Ni5Pt3 intermetallic (P3m1) by GGA-PBEsol => mean atomic volume 12.4 A^3/atom
Ta5Nb3C4 (P3m1) by r²SCAN => ΔE_f -0.66 eV/atom
Al4PS2Br5 (Cmc21) by an optimally tuned hybrid (PBE-based) => tuned short-range Fock exchange fraction α 50.6 %, mean-square spread of the Wannier orbital chosen for optimal tuning 1.69 Å²
tetragonal pentamolybdenum trisilicide, (0 0 1) surface, slab: large by RPBE => ΔE_H (RPBE) -0.68 eV
LiFeSiO4 (R3) by r2SCAN+U => mean atomic volume 12.0 A^3/atom
Pd13Be11Ga2 intermetallic (Cmmm), (0 1 0) surface by RPBE (remark: on (010), nearest to Ga) => E_ads(dissociated CH4, adjacent fragments, RPBE) 1.58 eV
CaAlCrO4 (calcium aluminum chromium oxide) (Pnma), (1 0 0) surface by r²SCAN => surface energy per unit area 1.84 J/m²
TaMoSe (tantalum molybdenum selenide) (P4/nmm) by rev-vdW-DF2 => calculated band gap 0.00 eV
AgCdGaTe3 (silver cadmium gallium telluride) (Cm), (1 0 0) surface by r2SCAN+rVV10 (remark: may be polar) => surface energy per unit area 0.43 J/m²
Ti3Ta5Ir8Cu3Si8 (Amm2) by r²SCAN => mean atomic volume 15.6 A^3/atom
Hf2OsSi2 (hafnium osmium silicide) (P4/mbm), (2 2 1) surface by r²SCAN => WF 4.28 eV
CaMoS4 (C2/m) by HSE => calculated direct band gap 2.00 eV
Nb4Mo10P7S14 (P63) by r2SCAN+rVV10 => shear modulus of elasticity 41 GPa, modulus of elasticity 104 GPa
Bi12In19IrO48 (bismuth indium iridium oxide) (R-3), gap: own, wavelength: 589, thickness: 500 by r2SCAN with independent particles and r2SCANh's gap => spread in the absorption edge across light polarizations 0.03 eV, linear absorption coefficient at a wavelength of 589 nm 0.00 per μm, photovoltaic efficiency limit for an absorber thickness of 500 nm 10.6 %, independent-particle electronic dielectric constant 4.87
MgZr2Cu2 (P4/mbm), (001) surface by r²SCAN => surface energy per unit area 1.73 J/m²
YGeTe3 (P-31c) by r²SCAN => mean atomic volume 35.3 A^3/atom
CsNiPd14BS2 (P1) by r²SCAN => ΔE_f -0.22 eV/atom
RhPdAuIn2 intermetallic (Pmc21) by r2SCAN+rVV10 => mean atomic volume 16.9 A^3/atom
K3Sc3PoSe5 (P-62m) by r²SCAN => calculated density 4.33 g/cc, energy relative to competing phases 18 meV per atom, atomisation energy per atom 4.21 eV/atom
Ta2GaC MAX phase by r²SCAN => ΔE_f -0.58 eV/atom
AgF2 (Fmm2) by HSE06+D3 => calculated direct band gap 2.80 eV, calculated band gap in the presence of spin-orbit coupling 2.59 eV, calculated density 5.53 g/cc, energy relative to competing phases 80 meV per atom [experiment: AgF2 (alpha-AgF2, Pbca): band gap 2.2 eV (ceramic, spectroscopic ellipsometry); AgF2 (orthorhombic, Pbca): density 5.942 g/cm³]
Sr3Fe2O6 (strontium iron oxide) (Cc) by r2SCAN+U => ΔE_f -2.50 eV/atom [experiment: Sr3Fe2O6 (I4/mmm): formation enthalpy -684.6 kcal/mol (298 K)]
SrIrIn2 intermetallic (Cmcm), (0 1 0) surface, slab: large by RPBE => ΔE_C (RPBE) 3.20 eV, CH3 adsorption energy using the revised PBE functional of Hammer, Hansen and Nørskov 0.72 eV, RPBE adsorption energy difference ΔE_C − ΔE_CH3 2.48 eV
HfTiZn3Ga2Ge (Pmmm) by r²SCAN => mean atomic volume 15.5 A^3/atom